{"formula": "TiSi", "sg": "No. 65", "xc": "SevenNet-l3i5 (machine-learned potential)", "volume [Å³ per atom]": 14.7}
{"formula": "TiTa₂Ru₃", "sg": "No. 123", "xc": "GGA-PBEsol", "volume [Å³ per atom]": 15.0}
{"formula": "TaMoSe₄", "sg": "No. 12", "xc": "PBE+D3(BJ)", "volume [Å³ per atom]": 20.4}
{"formula": "SrPtGe₃", "sg": "No. 107", "xc": "PET-OMat-S (machine-learned potential)", "volume [Å³ per atom]": 21.1}
{"formula": "TiO₂", "sg": "No. 62", "xc": "revPBE", "volume [Å³ per atom]": 17.1, "lab value": "TiO2 (P42/mnm): volume 10.41 Å³/atom (diffraction)"}
{"formula": "ZrW₃O₈", "sg": "No. 1", "xc": "SevenNet-0 (machine-learned potential)", "remark": "doubtful: it relaxed to a cell whose proportions differ from the given one's by over 8%", "volume [Å³ per atom]": 11.9}
{"formula": "β-GaSe", "sg": "P63/mmc", "xc": "PET-MAD-S 1.6+D3(BJ) (machine-learned potential)", "volume [Å³ per atom]": 24.4, "lab value": "volume 24.24 Å³/atom (diffraction)"}
{"formula": "Ta₂MoCo", "sg": "No. 225", "xc": "PET-OMat-S (machine-learned potential)", "volume [Å³ per atom]": 15.7}
{"formula": "In₄AlGa₃S₂Se₆", "sg": "No. 156", "xc": "PBE+D3(BJ)", "volume [Å³ per atom]": 26.0}
{"formula": "P-AuBr", "xc": "r2SCAN+D3(BJ)", "volume [Å³ per atom]": 27.5, "lab value": "volume 28.02 Å³/atom (diffraction)"}
{"formula": "Si₅C₃", "sg": "No. 215", "xc": "r2SCAN meta-GGA", "volume [Å³ per atom]": 12.5}
{"formula": "monoclinic InGaO₃", "xc": "GGA-PBEsol", "volume [Å³ per atom]": 12.3, "lab value": "InGaO3 (P63/mmc): volume 11.42 Å³/atom (diffraction)"}